Task: estimate the DFT-PBEsol result for ScBi2SeS3Cl (Cm).
Answer: electron effective mass 0.25 m₀

Q: What does DFT-HSE06 give for In3Al5Hg2Sb8Te2 (No. 6)?
A: The calculated energy gap is 1.10 eV.

Task: estimate the DFT-PBEsol result for NiRu3Zr2SiGe2 (No. 6).
Answer: bulk modulus B 194 GPa

Q: What does BEEF-vdW give for the Zr3C2O(0 1 0) surface (No. 12) (9.8 Å film)?
A: The average DOS within approximately ±0.2 eV of the Fermi level is 0.420 states/eV per atom.

Q: What does DFT-PBEsol give for Mn substituting for Rh in Ru2RhAl3 (P4/mmm) (1 in 4)?
A: The ΔE_sub is 1.83 eV.

Q: What does HISS give for iridium (Ir) (No. 194)?
A: The calculated energy gap is 0.00 eV.
When Ir (fcc, Fm-3m) is measured, the band gap is 0 eV (a metal, no gap).

Q: What does PBEsol+SOC give for the B1 plutonium monoantimonide(0 0 1) surface (15.4 Å film)?
A: The average DOS within approximately ±0.2 eV of the Fermi level is 3.630 states/eV per atom, the maximum spin magnetic moment on a single atom is 4.699 μB and the largest orbital moment magnitude on any atom is 3.034 μB.

Task: estimate the DFT-r2SCAN result for the (100) surface of Ba2OHI (C2/m) (12.2 Å film).
Answer: E_vac − E_VBM 4.78 eV

Q: What does DFT-HSE06 give for the ZnAu2PtSc4(11-20) surface (No. 166) (11.7 Å film)?
A: The calculated energy gap is 0.00 eV.

Q: What does mBEEF give for the Pd2La2Te(1 0 0) surface (No. 127) (11.7 Å film)?
A: The workfunction is 2.60 eV.

Task: estimate the DFT-PBEsol result for GaCuNiSr (No. 160).
Answer: average DOS within approximately ±0.4 eV of the Fermi level 0.535 states/eV per atom

Q: What does HLE16 give for CdZnBe2STe3 (No. 5)?
A: The electron effective mass is 0.24 m₀.

Q: What does r2SCAN+SOC give for the point defect Hf_Ti (next to 6 Ga and 6 Ti) in GaTi2 (No. 63) (4.17% Hf)?
A: The average DOS within approximately ±0.4 eV of the Fermi level is 0.929 states/eV per atom.

Task: estimate the vdW-DF2 result for the NiCs2Cl5(1 0 0) surface (No. 107) (18.0 Å film).
Answer: E_vac − E_CBM 5.94 eV

Task: estimate the DFT-PBEsol result for Zr8C5N3 (R-3m).
Answer: bulk modulus B 249 GPa

Task: estimate the r2SCAN+rVV10 result for Zn7AlSc2Ca2 (No. 35) (close pair) (remark: doubtful).
Answer: defect pairing energy (negative when pairing is favourable) 0.005 eV

Q: What does DFT-r2SCAN give for the neutral point defect Ni_Pt (site 3 of 3) in Ga3NiPt4La2 (No. 115) (30-atom cell)?
A: The average DOS within approximately ±0.4 eV of the Fermi level is 0.594 states/eV per atom.

Task: estimate the DFT-r2SCAN result for the (100) surface of ScCuSSe (C2/m) (6.2 Å film).
Answer: E_vac − E_CBM 3.94 eV

Q: What does DFT (LDA) give for alpha-cristobalite GeO2 (P41212)?
A: The calculated widest DOS gap near the Fermi level EF is 3.636 eV and the calculated energy of the lowest unoccupied state relative to the highest occupied state is 3.636 eV.
Measurements on GeO2 (rutile, P42/mnm) find a band gap of 4.68 eV (10 K, optical absorption).

Q: What does HLE16 give for the ZnMgSSe(10-10) surface (No. 186) (3.5 Å film)?
A: The E_vac − E_VBM is 7.20 eV.

Task: estimate the revTPSS result for Nb2WSiGe (Pmc21) (remark: doubtful: it includes the strain energy of another functional's geometry).
Answer: formation enthalpy -0.44 eV per atom

Q: What does AM05 give for the neutral point defect H_i in rhombohedral scandium fluoride (No. 167) (32-atom cell, Sc-rich) (remark: doubtful: it includes the strain energy of another functional's geometry)?
A: The formation energy is 2.51 eV.

Task: estimate the PBEsol+D3(BJ) result for Be8Se5O3 (No. 8).
Answer: strong-absorption onset (α = 10 μm⁻¹) 3.821 eV, reflectance at 589 nm 20.84 %, optical constant n at 589 nm 2.680, extinction coefficient κ (λ = 589 nm) 0.013, optical constant n at 193 nm 2.983 and extinction coefficient κ (λ = 193 nm) 1.839

Task: estimate the r2SCAN+D3(BJ)-ATM result for the ThNa2K2O4(0 0 1) surface (No. 12) (7.1 Å film).
Answer: surface energy σ 0.43 J/m²

Task: estimate the DFT-HSE06 result for a (0 0 1) slab of rubidium tetrabromoaurate (RbAuBr4) (No. 14) (13.1 Å film).
Answer: E_vac − E_VBM 7.49 eV

Q: What does DFT-r2SCAN give for the neutral point defect Vac_Sn in ordered V3Sn0.5Ge0.5 (No. 200) (32-atom cell, from the pure elements)?
A: The formation energy is 3.89 eV.

Q: What does DFT-r2SCAN give for magnesium indium telluride (MgIn2Te4) (No. 40)?
A: The atomic volume is 36.2 Å³ per atom.

Q: What does N12-SX give for V substituting for W in a sheet of Ag2WSe4 (1 in 4)?
A: The calculated widest DOS gap near the Fermi level EF is 1.365 eV and the maximum spin magnetic moment on a single atom is 0.097 μB.

Task: estimate the r2SCAN+D3(BJ) result for Al substituting for In (site 1 of 2) in In3Te4 (R-3m) (1 in 12).
Answer: ΔE_sub 0.18 eV

Task: estimate the DFT-r2SCAN result for the Ga2Ti6As(10-10) surface (No. 189) (6.0 Å film).
Answer: surface energy σ 2.32 J/m²

Q: What does DFT-r2SCAN give for PtPd4Bi (C2/m)?
A: The formation enthalpy is -0.17 eV per atom.

Task: estimate the DFT-HSE06 result for the PdNaKSe2(1 1 0) surface (No. 36) (14.3 Å film).
Answer: E_vac − E_CBM 3.64 eV